Calculated properties

CsGaGeS3Se (space group #1) | r2SCAN | calculated smallest direct gap: 2.003 eV
CuBS2 (space group I-42d), +3% biaxial strain in the (110) plane | HSE06 | calculated smallest direct gap: 2.943 eV [expt.: CuBS2 (I-42d): optical gap = 3.61 eV (at an unstated temperature, by diffuse reflectance, on a powder)]
Rb2PdF3Cl (space group Amm2), on the lattice of K2PdF3Cl | HISS | calculated smallest direct gap: 4.599 eV
PdSnSe4 (space group C2/m) | HSE06+D3(BJ) | calculated smallest direct gap: 0.667 eV
LiCu2BiS4 (lithium copper bismuth sulfide) (space group #121) | HSE12 (remark: doubtful) | calculated smallest direct gap: 0.663 eV
Rb2ThAu2Te4 (space group C2/m) | r2SCAN50 | calculated smallest direct gap: 3.362 eV
monoclinic zinc tungsten oxide, uniaxial strain ε = +2% along [010] | PBEsol | calculated smallest direct gap: 2.871 eV
Sr2Nb2S7 (space group Cmc21) | r2SCAN | calculated smallest direct gap: 1.310 eV